Computed values

* Sr2HfS4 (Pbam): LDA calculated minimum vertical band gap 1.316 eV
* B1 P1 (#194), (0001) biaxial strain, ε∥ = +1.5%, ε⊥ = 0: rev-vdW-DF2 calculated minimum vertical band gap 0.872 eV [observed: B1 P1 (F-43m): smallest direct gap = 4.25 eV (film, photo- and electroreflectance)]
* Bi1 Ge2 Nb1 O6 (#146), using the Sn2BiNbO6 cell parameters: HSE06 calculated minimum vertical band gap 3.290 eV, directionally averaged hole effective mass (harmonic mean) 0.748 m0
* Cd1 S3 Se3 Sn3 Zn2 (#8): r2SCAN calculated minimum vertical band gap 1.160 eV
* C8H6N2S6 (P21/c), at 1 GPa: DSH calculated minimum vertical band gap 1.677 eV
* Ag2 Rb1 Se2 Tl1 (#164): TPSSh calculated minimum vertical band gap 0.760 eV
* ordered In0.25Al0.75P0.75As0.25 (#156), using the GaAl3P3As cell parameters: HSE06 calculated minimum vertical band gap 2.568 eV, shear modulus (VRH average) 43.05 GPa, Young's modulus (Voigt–Reuss–Hill average) 113.4 GPa, single-crystal elastic constant C11 165.5 GPa, single-crystal elastic constant C12 77.95 GPa, single-crystal elastic constant C13 61.47 GPa
* CuAu-ordered In0.5Ga0.5P (#115), ε_biax = -1.2% in the (001) plane: PBE0@PBE calculated minimum vertical band gap 2.490 eV [observed: unstrained In0.5Ga0.5P (alloy, F-43m): band gap = 1.85 eV (direct)]
* C6H8N10O10 (#2), pressurized to 1.5 GPa: HSE06+D3 calculated minimum vertical band gap 3.451 eV
* Hf1 Pt2 Se8 Sn1 (#10), (001) biaxial strain, ε∥ = +1.5%, ε⊥ = 0: rev-vdW-DF2 (remark: doubtful: the gap is so narrow that the bands may be crossed or inverted) calculated minimum vertical band gap 0.447 eV
* Al2 Mg3 P4 (#15), pressurized to 6 GPa: evGW0@r2SCAN calculated minimum vertical band gap 2.164 eV
* CdBiP (C2): HSE06 (remark: doubtful) calculated minimum vertical band gap 0.765 eV
* F6 Sr1 Zn2 (#12): HSE03 calculated minimum vertical band gap 6.886 eV
* ScHfTaO6 (P-31c), -0.75% biaxial strain in the (0001) plane: r2SCAN calculated minimum vertical band gap 4.285 eV
* O1 Se2 Si1 Sr1 (#19), using the SrGeOSe2 cell parameters: r2SCAN calculated minimum vertical band gap 3.887 eV
* C1 K1 N1 (#9), pressurized to 1.5 GPa: PBEsol+D3(BJ)-ATM calculated minimum vertical band gap 4.732 eV
* Be3 Ge4 Mg1 P8 (#5), ε_biax = -0.75% in the (001) plane: HSE12 calculated minimum vertical band gap 1.989 eV
* delafossite CuGaO2 (#166): evGW0@PBEsol calculated minimum vertical band gap 3.380 eV [observed: CuGaO2 (Pna21): band gap = 1.47 eV (powder, diffuse reflectance absorption edge)]
* C10H6Ga2F4N4 (#12), +1.5% [001] uniaxial strain: HISS calculated minimum vertical band gap 5.493 eV
* La2 O5 Si1 (#15): AM05 calculated minimum vertical band gap 4.157 eV
* B3 Ca2 N6 Na1 Sr2 (#69): HSE06 calculated minimum vertical band gap 3.991 eV, directionally averaged hole effective mass (harmonic mean) 0.762 m0
* Cd5 S5 Te1 Zn1 (#156): r2SCAN calculated minimum vertical band gap 0.177 eV
* RuIn3 (P42/mnm), +1.5% biaxial strain in the (110) plane: PBEsol calculated minimum vertical band gap 0.440 eV
* C16H12N8O2 (#2): LDA calculated minimum vertical band gap 1.992 eV
* Al2 As1 B2 In1 Sb4 (#44): vdW-DF-C09 calculated minimum vertical band gap 0.602 eV
* As4 Ca1 Mg5 (#164): HSEsol calculated minimum vertical band gap 1.902 eV, directionally averaged hole effective mass (harmonic mean) 0.240 m0
* Br2 Cd1, two-dimensional (2D) nanosheet: HSE06 calculated minimum vertical band gap 4.291 eV
* Br2 Cl2 Cs2 F2 Pb1 (#69): LC-ωPBE calculated minimum vertical band gap 7.771 eV
* As1 Cs1 I6 Li2 (#148): PBE0 calculated minimum vertical band gap 4.155 eV
* La1 P1 S1 Zn1 (#166): HSE06 calculated minimum vertical band gap 0.917 eV
* 4H-ZnS, (11-20) biaxial strain, ε∥ = +1%, ε⊥ = 0: evGW@r2SCAN calculated minimum vertical band gap 3.857 eV, optical transition energy (median) 8.089 eV [observed: unstrained ZnS (4H, P63mc): band gap = 3.85 eV]
* Bi2 Se9 Y4 (#2), using the Bi2Sb4Se9 cell parameters: GW (G0W0 from r2SCAN) calculated minimum vertical band gap 2.540 eV